DFT results

- gamma-Ni: revPBE average volume per atom 11.1 Å³ per atom [observed: volume 10.94 Å³/atom (diffraction)]
- CoZnRhO4 (space group P4122): PBE+U average volume per atom 11.2 Å³ per atom
- Mg8Gd3CuZn6 (space group P-62m): PBE+U average volume per atom 20.5 Å³ per atom
- SiGe (space group Cm): DFT (LDA) average volume per atom 21.9 Å³ per atom
- ZnMnTe2 (space group Pmmm): DFT (LDA) average volume per atom 21.6 Å³ per atom
- Zr3N4 (space group Fd-3m): WC average volume per atom 13.5 Å³ per atom [observed: Zr3N4 (I-43d): volume 10.94 Å³/atom (diffraction)]
- SmBCO (Ba2SmCu3O7), ε_biax = -1.2% in the (001) plane: DFT-PBEsol average volume per atom 12.9 Å³ per atom [observed: unstrained Ba2SmCu3O7 (Pmmm): volume 13.57 Å³/atom (diffraction)]
- Pd2Ni2GeSi3 (space group Pm), ε_biax = +3% in the (001) plane: DFT-PBEsol average volume per atom 14.0 Å³ per atom
- Co2InSb (space group P21), at 4 GPa: MACE-MPA-0 (machine-learned potential) average volume per atom 15.3 Å³ per atom
- TaNbAl6 (space group C2/m): DFT-PBEsol average volume per atom 15.6 Å³ per atom
- Sn2GeSiO8 (space group C2): DFT-PBE average volume per atom 17.6 Å³ per atom
- Sn2CSi (space group R3m): DFT-PBE average volume per atom 21.9 Å³ per atom